Simulation summary

Task: estimate the r2SCAN meta-GGA result for tetragonal TaFePd6 (P4/mmm).
Answer: largest atomic moment 3.59 μB, magnetisation 0.00 T, size of the spin polarisation at Fermi level 0.00 % and lead of parallel spins over the best other order -42.7 meV per magnetic atom

Q: What does r2SCAN meta-GGA give for tetragonal Fe7Al (I4/mmm)?
A: The largest atomic moment is 2.70 μB, the magnetisation is 2.16 T, the size of the spin polarisation at Fermi level is 27 % and the lead of parallel spins over the best other order is 89 meV per magnetic atom.

Task: estimate the r2SCAN meta-GGA result for PbMoF6 (P-1) (remark: the magnetic order is undecided).
Answer: largest atomic moment 1.06 μB, magnetisation 0.22 T and lead of parallel spins over the best other order 0.0 meV per magnetic atom

Q: What does r2SCAN meta-GGA give for C15 ZrZn2 (Fd-3m)?
A: The largest atomic moment is 0.70 μB, the magnetisation is 0.26 T, the size of the spin polarisation at Fermi level is 12 % and the lead of parallel spins over the best other order is 51 meV per magnetic atom.
When it is measured, the saturation magnetisation is 0.04 T.

Task: estimate the r2SCAN meta-GGA result for ReCo2 (Fd-3m).
Answer: largest atomic moment 1.96 μB, magnetisation 1.26 T, size of the spin polarisation at Fermi level 59 % and lead of parallel spins over the best other order 127 meV per magnetic atom

Q: What does r²SCAN+rVV10 give for beta-Cu(H2PO2)2 (remark: the magnetic order is undecided)?
A: The largest atomic moment is 0.72 μB, the magnetisation is 0.00 T and the lead of parallel spins over the best other order is 0.0 meV per magnetic atom.

Q: What does r2SCAN meta-GGA give for tetragonal MnCoGa (I4mm)?
A: The largest atomic moment is 3.54 μB, the magnetisation is 1.52 T, the size of the spin polarisation at Fermi level is 100 % and the lead of parallel spins over the best other order is 53 meV per magnetic atom.

Task: estimate the r2SCAN meta-GGA result for L10 NiPt (P4/mmm).
Answer: largest atomic moment 0.97 μB, magnetisation 0.57 T, size of the spin polarisation at Fermi level 61 % and lead of parallel spins over the best other order 37.4 meV per magnetic atom
Experiment gives Ni0.5Pt0.5 (alloy, Fm-3m) an ordered moment of 0.28 μB (for Ni, magnetic diffuse neutron scattering) and a saturation moment per atom of 0.22 μB (average moment per atom).